Sn3CaBaO8 (space group Cm, #8)
functional: rigid-ion Morse (force field)
bulk modulus B_0: 95 GPa

ordered Si0.5Ge0.5 (space group R3, #146), external pressure of 7.5 GPa
functional: r²SCAN
DOS near E_F (about ±0.2 eV): 0.103 states/eV per atom

chalcopyrite copper gallium sulfide
functional: MACE-MPA-0 (machine-learned potential)
remark: without LO-TO splitting
ω_max(Γ): 329 cm-1
measured: highest zone-centre phonon = 372 cm⁻¹ (chalcopyrite, Raman spectroscopy)

VAl (space group Cmcm)
functional: GGA-PBEsol
remark: without LO-TO splitting
ω_max(Γ): 432 cm-1

VTaY2O8 (space group I-4m2, #119)
functional: r²SCAN
mass per unit volume: 5.314 g cm⁻³
mean nearest-neighbour (NN) spacing: 1.866 angstrom
a-axis length: 7.195 angstrom
c-axis lattice parameter: 6.492 angstrom
V–neighbour distance averaged over the 4 closest atoms: 1.716 angstrom
Ta–neighbour distance averaged over the 4 closest atoms: 1.847 angstrom

AuCs3SeS (space group R3c, #161)
functional: GGA-PBEsol
elastic stiffness constant C13: 12.41 GPa
elastic stiffness constant C33: 25.95 GPa
elastic stiffness constant C44: 5.11 GPa
Hill-averaged Poisson ratio: 0.353
longitudinal wave velocity of the polycrystalline aggregate: 2.220 km/s
transverse sound velocity v_t of the polycrystalline aggregate: 1.058 km/s

Al2CuAgTe4 (space group I-42m, #121)
functional: r2SCAN+rVV10
enthalpy of formation: -0.38 eV atom⁻¹

Mg2Pt6B (space group Fm-3m)
functional: BEEF-vdW
DOS near E_F (about ±0.2 eV): 0.597 states/eV per atom

TlCdFBr2 (space group P21/m), +1% biaxial strain in the (001) plane, other dimensions held
functional: rVV10
energy difference ΔE with respect to the unstrained lattice: 0.927 meV per atom
average in-plane normal stress (+ tensile, − compressive): 0.532 GPa

Cd2MgC3N6 (space group C2/m, #12)
functional: PET-OMAD-S (machine-learned potential)
transverse sound velocity v_t of the polycrystalline aggregate: 2.446 km/s
Debye characteristic temperature from elastic data: 356.5 K

Cs2TlVSe4 (space group I-42m), at 2 GPa
functional: r²SCAN
atomic volume: 32.7 Å^3/atom

Pd3CoFe2 (space group P2/m, #10)
functional: HSE06
DOS near E_F (about ±0.2 eV): 0.278 states/eV per atom
spin polarization P close to the Fermi level: -33.08 %
maximum spin magnetic moment on a single atom: 3.547 μ_B

B2PSb (space group P-4m2, #115)
functional: HSE06
computed E_g: 1.23 eV

GaTaTiC (space group P-3m1, #164), lattice fixed to that of HfTaGaC
functional: MACE-MPA-0 (machine-learned potential)
frequency of the lowest Γ-point optical mode (negative values denote imaginary frequencies): 64.87 cm-1

Al5Mo3 (space group Cmmm, #65)
functional: GAM
bulk modulus B_0: 170 GPa

YSc2In3TeS5 (space group Cm)
functional: HSE06
conduction-band effective mass: 0.69 m₀